- Tl$_2$Na$_3$K$_3$Br$_8$ (space group R$\bar{3}$m, rhombohedral): r2SCAN+rVV10 theoretical density 4.00 g/cm^3, energy relative to competing phases 33 meV/atom, atomisation energy per atom 3.04 eV/atom
- Ni$_3$LiO$_6$ (space group R3, rhombohedral): r²SCAN net spin moment 0.10 μB/atom
- NiCaO$_2$ (space group Fd$\bar{3}$m, cubic): r2SCAN+U maximum local moment m$_{max}$ 1.70 μB, magnetization 0.52 T
- V2SiO4 (space group Fddd): r2SCAN+U ΔE$_f$ -2.45 eV/atom
- ZnCr2TeSe3 (space group Imm2): r²SCAN cell volume per atom 22.1 Å^3/atom
- MnNbBr6 (space group P-31m): r2SCAN+U theoretical density 4.05 g/cm^3
- silver copper sulfide (AgCuS) (space group Cmcm, orthorhombic): DD-r2SCANH with spin-orbit coupling theoretical band gap E$_g$ 0.94 eV; vs experimental value: AgCuS (room-temperature orthorhombic (beta), Cmc21): band gap 0.9 eV (optical diffuse reflectance)
- Rb2Ti5O8N2 (space group Cm): HSE06 theoretical min. direct gap 3.44 eV
- vanadium monoxide (VO) (space group Pmmn, orthorhombic): r2SCANh net spin moment 0.00 μB/atom
- Ni$_3$Hf$_2$Si$_4$ (space group Cmce, orthorhombic): r²SCAN cell volume per atom 13.3 Å^3/atom
- FeLi$_2$O$_3$ (space group C2/m, monoclinic): r2SCAN+U theoretical density 3.91 g/cm^3, energy relative to competing phases 36 meV/atom, density of states at the Fermi level 0.10 per eV per atom
- SnS2 (space group I-42d), no spin: PBE ΔE$_f$ -0.32 eV/atom; vs experimental value: SnS2 (P-3m1): formation enthalpy -153.6 kJ/mol (298 K)
- NbThN$_3$ (space group R3c, rhombohedral): r²SCAN cell volume per atom 13.4 Å^3/atom
- Fe$_2$MnLi$_3$F$_{12}$ (space group I4$_1$md, tetragonal), transition: Néel: r2SCAN+U fit to orders, Monte Carlo T_N (fit to magnetic configurations) 92 K
- Ga$_8$Ag$_3$Y$_3$ (space group Immm, orthorhombic): r²SCAN ΔE$_f$ -0.51 eV/atom
- P$_{14}$Se$_6$ (space group P1, triclinic): r2SCAN+D4 ΔE$_f$ -0.02 eV/atom
- Bi$_2$Zn$_3$ (space group Ia$\bar{3}$, cubic), treated as non-magnetic: r²SCAN cell volume per atom 27.2 Å^3/atom
- Fe$_4$La$_3$BaO$_{12}$ (space group R32, rhombohedral): r2SCAN+U net spin moment 0.00 μB/atom
- Co$_2$UB$_2$ (space group I4/mmm, tetragonal): r²SCAN ΔE$_f$ -0.37 eV/atom
- Th$_2$Y$_3$P$_4$ (space group P$\bar{3}$m1, trigonal): r2SCAN+rVV10 (remark: the magnetic order is undecided) maximum local moment m$_{max}$ 0.19 μB, magnetization 0.07 T, magnitude of the spin polarization at the Fermi level 38 %, energy advantage of parallel spin alignment over the best alternative arrangement 1.3 meV per magnetic atom
- AgBiTe2 (space group P212121): HSE06 theoretical band gap E$_g$ 1.03 eV; vs experimental value: AgBiTe2 (rocksalt (B1), Fm-3m): band gap 0.3 eV
- PdLi$_3$ (space group Fm$\bar{3}$m, cubic): PBE theoretical density 3.59 g/cm^3, energy relative to competing phases -1 meV/atom, atomisation energy per atom 2.44 eV/atom, density of states at the Fermi level 0.27 per eV per atom
- antifluorite rubidium telluride (space group Fm$\bar{3}$m, cubic): r2SCAN+rVV10 ΔE$_f$ -1.19 eV/atom
- VNaCs$_2$Br$_6$ (space group Fm$\bar{3}$m, cubic): r2SCAN+rVV10 theoretical density 4.30 g/cm^3, atomisation energy per atom 3.35 eV/atom
- Pt$_2$Y$_2$Lu (space group P4/mbm, tetragonal): r²SCAN theoretical density 10.62 g/cm^3, energy relative to competing phases 17 meV/atom, atomisation energy per atom 5.92 eV/atom, density of states at the Fermi level 0.47 per eV per atom
- magnesium bromate (Mg(BrO$_3$)$_2$) (space group P$\bar{3}$, trigonal): r²SCAN net spin moment 0.00 μB/atom
- PaScF$_8$ (space group P4/mcc, tetragonal): r²SCAN ΔE$_f$ -4.07 eV/atom
- KCrVF6 (space group P63mc): r2SCAN+U net spin moment 0.00 μB/atom
- NbBeSi (space group P63/mmc): r²SCAN theoretical band gap E$_g$ 0.00 eV
- Zr$_5$Hf$_3$Si$_8$O$_{32}$ (space group C222, orthorhombic): r²SCAN ΔE$_f$ -3.43 eV/atom
- Sc$_2$O$_6$S (space group P$\bar{4}$, tetragonal): PBE0 ΔE$_f$ -2.70 eV/atom
- CdSb$_2$O$_6$ (space group P$\bar{3}$1m, trigonal): G0W0 with the Bethe-Salpeter equation (from r2SCAN) (remark: estimated for the indirect exciton, with the direct one at 4.13 eV) theoretical G0W0+BSE optical gap 3.83 eV; vs experimental value: optical gap 3.48 eV (at an unstated temperature, from a diffuse-reflectance Tauc plot, on a powder)